Formula, Symmetry, System, Functional, Remark, Result, observed
Ge2N8Si3Sn, Imm2, "carbon substitutional on nitrogen (CN) (next to 2 Ge and 2 Si), substituted fraction x = 1/16", r2SCAN, -, calculated largest energy gap near the Fermi level 1.908 eV; calculated ε(lowest unoccupied) − ε(highest occupied) 0.000 eV, -
HgS3Se3Zn5, Pmm2, "nitrogen substitutional on sulfur (NS) (site 2 of 3), substituted fraction x = 1/6", HSE06, -, calculated largest energy gap near the Fermi level 1.782 eV; calculated ε(lowest unoccupied) − ε(highest occupied) 0.000 eV, -
Cd4GaP7, P1, distant dopant pair, HSE06, -, calculated largest energy gap near the Fermi level 0.451 eV; calculated ε(lowest unoccupied) − ε(highest occupied) 0.451 eV; pairwise interaction energy ΔE_int (positive = repulsive) -0.329 eV, -
Ba3O7Sr4, Immm, "selenium substitutional on oxygen (SeO) (site 4 of 4), substituted fraction x = 1/14", HSE06, -, calculated largest energy gap near the Fermi level 3.571 eV; calculated ε(lowest unoccupied) − ε(highest occupied) 3.571 eV, -
ZnTeMoO6, P21212, "Ta substituting for Mo, 1 in 4", HISS, -, calculated largest energy gap near the Fermi level 2.640 eV; calculated ε(lowest unoccupied) − ε(highest occupied) 1.302 eV; total magnetic moment per cell 1 μB; largest single-site spin moment (m_max) 0.207 μB, -
K2NbO6Ta, Imm2, -, HSE06, -, calculated largest energy gap near the Fermi level 3.557 eV; calculated ε(lowest unoccupied) − ε(highest occupied) 3.557 eV, KTa0.5Nb0.5O3 (alloy): band gap = 3.6 eV
Ag3Cl4Li, I-42m, -, TASK, -, calculated largest energy gap near the Fermi level 3.541 eV; calculated ε(lowest unoccupied) − ε(highest occupied) 3.541 eV, -
distrontium stannate, Cmce, -, HSE12, -, calculated largest energy gap near the Fermi level 5.100 eV; calculated ε(lowest unoccupied) − ε(highest occupied) 5.100 eV, "optical gap = 4.6 eV (roughly, at an unstated temperature, by optical absorption)"
copper(II) metasilicate, Pmma, "molybdenum substitutional on copper (MoCu), substituted fraction x = 1/6", sX-LDA, not the ground state; doubtful, calculated largest energy gap near the Fermi level 3.265 eV; calculated ε(lowest unoccupied) − ε(highest occupied) 1.845 eV; total magnetic moment per cell 7 μB; largest single-site spin moment (m_max) 3.238 μB, "undoped CuSiO3 (dehydrated dioptase, R-3): band gap = 3.52 eV (powder, 300 K, UV-VIS reflectance)"
cubic double perovskite strontium aluminum tantalate, -, -, optB88-vdW, -, calculated largest energy gap near the Fermi level 3.639 eV; calculated ε(lowest unoccupied) − ε(highest occupied) 3.639 eV, -
Br3FrNi, P63/mmc, "neutral bromine vacancy (VBr), 30 atoms per supercell", r2SCAN, -, calculated largest energy gap near the Fermi level 1.358 eV; calculated ε(lowest unoccupied) − ε(highest occupied) 0.191 eV, -
selenious anhydride, P212121, -, HSE06+D3, -, calculated largest energy gap near the Fermi level 4.789 eV; calculated ε(lowest unoccupied) − ε(highest occupied) 4.789 eV, -
Ruddlesden–Popper Sr3Ti2O7, I4/mmm, "Sb substituting for Ti, 1 in 8", ωB97X, "doubtful: the run may have ended in a false, metastable or unconverged electronic or spin state", calculated largest energy gap near the Fermi level 6.004 eV; total magnetic moment per cell 0.000 μB; largest single-site spin moment (m_max) 0.000 μB, "undoped Sr3Ti2O7 (layered perovskite, I4/mmm): band gap = 3.2 eV"
MgO7Zn6, Imm2, "neutral oxygen vacancy (VO) (site 2 of 4), 28 atoms per supercell", optB88-vdW, -, calculated largest energy gap near the Fermi level 1.186 eV; calculated ε(lowest unoccupied) − ε(highest occupied) 1.186 eV, -
CoI2O6, P21, -, PBE0, -, calculated largest energy gap near the Fermi level 4.782 eV; calculated ε(lowest unoccupied) − ε(highest occupied) 4.782 eV; largest single-site spin moment (m_max) 2.712 μB, "band gap = 3.7 eV (powder, optical absorption edge)"
wurtzite beryllium monoxide, P63mc, "hydrogen substitutional on oxygen (HO), substituted fraction x = 1/36", optB86b-vdW, -, calculated largest energy gap near the Fermi level 5.454 eV; calculated ε(lowest unoccupied) − ε(highest occupied) 1.037 eV, undoped BeO (P63mc): band gap = 10.6 eV